Calculated properties

With PBEsol, we obtain for a Pt dopant on an Ir site in cubic Sn7Ir3 (space group Im-3m, no. 229) (site fraction 1/12) a D(E) averaged from about 0.4 eV below to about 0.4 eV above EF of 0.348 states/eV per atom.
With PBEsol, we obtain for orthorhombic W2Nb (space group Cmmm, no. 65) a D(E) averaged from about 0.2 eV below to about 0.2 eV above EF of 0.437 states/eV per atom.
Calculations on WFePt2 (space group I4/mmm) with PBEsol yield a bulk modulus B0 of 289 GPa.
With HSE06, we obtain for orthorhombic Mn2CrSrF8 (010) (space group Cmmm, no. 65) (slab thickness = 11.1 Å) (remark: not the ground state) a max. atomic spin moment ms of 4.467 μ_B.
With WC, we obtain for Sr2RuH6 (space group Fm-3m) a polycrystalline longitudinal sound velocity of 4.794 km/s, a polycrystalline transverse sound velocity of 2.838 km/s and a Debye temperature from elastic constants of 409.9 K.
Calculations on orthorhombic ordered Cd0.6Zn0.4S (100) (space group Imm2, no. 44) (slab thickness = 4.0 Å) with HSE06 yield an average nearest-neighbour interatomic distance of 2.323 angstrom, a slab thickness d between the centres of the outermost atoms of 2.768 angstrom and a shortest interatomic contact of 2.254 angstrom.
With r2SCAN, we obtain for Pt substituting for Pd (site 2 of 3) in La2Pd4Al3Si (space group P-4m2) (1 in 16) an a-axis length of 4.385 angstrom, a c-axis length of 10.06 angstrom, a ⟨d⟩ from the doped site to its 4 NNs of 2.504 angstrom and a ΔV/V (per-atom volumes) of -0.077 %.
Calculations on a neutral Te interstitial in triclinic Sb6SSe3Te5 (space group P1, no. 1) (30-atom host supercell) with LDA yield a theoretical largest eigenvalue gap in the neighborhood of the Fermi level of 0.231 eV and a theoretical ε(lowest unoccupied) − ε(highest occupied) of 0.231 eV.
With WC, we obtain for a Zn dopant on an Al site in B2 AlNi (with 6.25% zinc) a D(E) averaged from about 0.4 eV below to about 0.4 eV above EF of 0.453 states/eV per atom.
With TASK, we obtain for the (010) surface of MgCdZnS3 (space group Imm2) (7.9 Å film) a conduction band minimum below the vacuum level of 2.61 eV.
With WC, we obtain for hexagonal NbC (space group P-6m2, no. 187) a cell volume per atom of 11.4 Å^3/atom. In experiments on NbC (Fm-3m), the volume is 11.16 Å³/atom (diffraction).
Calculations on orthorhombic V2ZnO6 (110) (space group Amm2, no. 38) (slab thickness = 3.7 Å) with OFR2 (remark: doubtful: it includes the strain energy of another functional's geometry) yield a specific surface energy of 0.36 J m⁻².
With PBEsol, we obtain for hexagonal MoHfSi (10-10) (space group P-62m, no. 189) (slab thickness = 6.1 Å) a D(E) averaged from about 0.2 eV below to about 0.2 eV above EF of 0.996 states/eV per atom.
With SCAN+rVV10, we obtain for a neutral Ir vacancy in Ir2Al3 (space group P-3m1) (45-atom cell, Al-rich) (remark: doubtful: it includes the strain energy of another functional's geometry) a formation energy E_f of -0.43 eV.
With PBEsol, we obtain for monoclinic Zn2HgCdSe4 (space group Pm, no. 6) a cell volume per atom of 25.3 Å^3/atom.
Calculations on a neutral vanadium vacancy defect (5-fold site) in triclinic V2NbTaO10 (space group P1, no. 1) (28-atom host supercell) with SOGGA (remark: doubtful) yield a total magnetization of the cell of 1.002 μ_B and a max. atomic spin moment ms of 0.846 μ_B.